YSc4GaN6 [Cmmm]; DFT-r2SCAN; directional harmonic mean hole mass ⟨1/m_h*⟩⁻¹ 0.367 m0
germanium(II) sulfide, 2D sheet; DFT-r2SCAN; electron affinity 3.30 eV
ordered CdS0.2Te0.8 [R3m]; DFT-HSE06; computed band gap 1.10 eV
CrRhCd3O6 [R-3c]; PBE+U; net magnetic moment μ 0.00 μB per atom
Hf4TaC2N3 [R-3m], +2.4% biaxial strain in the (0001) plane, other dimensions held; DFT (LDA); density of states within about 0.2 eV of the Fermi energy 0.286 states/eV per atom; E(ε) − E(0) 27.13 meV/atom; mean in-plane stress σ_∥ (positive = tensile) 15.31 GPa
Ti2TaC2Si [P-6m2]; DFT (LDA); formation energy from the elements -0.84 eV atom⁻¹
tantalum(V) oxide [Pmmn]; PBE0@PBE; computed band gap 4.75 eV; vs lab value: Ta2O5 (phase not stated): band gap 4.0 eV (approximate)
ordered Ba0.5Sr0.5Si2 [P-3m1]; DFT-PBE; second-order elastic constant C33 69.80 GPa; second-order elastic constant C44 44.72 GPa
Ni8Zn3CdO16 [P-4m2]; PBE+U; formation energy from the elements -1.20 eV atom⁻¹
cubic perovskite lead hafnium oxide; mBJ; electron band mass 0.35 m0
alpha-ThSi2-type strontium disilicide, -2.4% uniaxial strain along [001]; DFT-PBEsol; computed band gap 0.00 eV; vs lab value: unstrained SrSi2 (SrSi2 type, P4332): band gap 0.04 eV (thermal gap from carrier density at 180-300 K, Hall carrier density)
ordered In0.5Ga0.5N [Cm], +1% uniaxial strain along [010]; PET-OMat-S (machine-learned potential); cell volume per atom 13.9 Å³/atom
β-cuprous mercuric iodide, +2.4% uniaxial strain along [110]; GFN1-xTB (tight binding); computed E_g (direct) 2.982 eV; vs lab value: Cu2HgI4 (I-42m): band gap 1.96 eV (film, optical measurement)
WMoS2Se2 [P-6m2], -4.5% biaxial strain in the (0001) plane; DFT-PBE; computed band gap 0.77 eV; vs lab value: WMoS2Se2 (alloy, P63/mmc): optical gap 1.74 eV (nanostructure, UV-Vis absorbance)
cubic barium difluoride; DFT-PBEsol; static dielectric constant κ 8.2; vs lab value: static permittivity 7.33 (fluorite)
LiFe3 [Pm-3m]; DFT-PBEsol; formation energy from the elements 0.27 eV atom⁻¹
AlInMgO4 [R3m], +2% uniaxial strain along [1-100]; SevenNet-0 (machine-learned potential); lowest q = 0 optical phonon frequency ν_opt (minus sign if imaginary) 111.4 cm⁻¹
NbHf2Sr3O9 [P4/mmm]; MACE-MPA-0 (machine-learned potential); K_0 164 GPa
D03 triiron aluminide; DFT-PBEsol (remark: doubtful: it includes the strain energy of another functional's geometry); formation energy from the elements -0.19 eV atom⁻¹; vs lab value: formation enthalpy -78 kJ/mol (assessed experimental data)
Sn2Si3CGe4 [Imm2], -1% biaxial strain in the (001) plane; GFN1-xTB (tight binding); cell volume per atom 21.5 Å³/atom
Zn5CaO6 [R3]; DFT-PBEsol (remark: doubtful); static dielectric constant κ 10.0
Hf2CN [P4/mmm]; DFT-PBE; θ_D^el 552.7 K
cubic dititanium carbide, -2% biaxial strain in the (001) plane; DFT-PBE; density of states within about 0.4 eV of the Fermi energy 0.555 states/eV per atom; E(ε) − E(0) 6.896 meV/atom; mean in-plane stress σ_∥ (positive = tensile) -4.100 GPa
wurtzite lithium fluoride [P6_3mc], +2% biaxial strain in the (11-20) plane, other dimensions held; WC; computed band gap 7.23 eV; vs lab value: unstrained LiF (Fm-3m): band gap 13.7 eV (single crystal, optical absorption)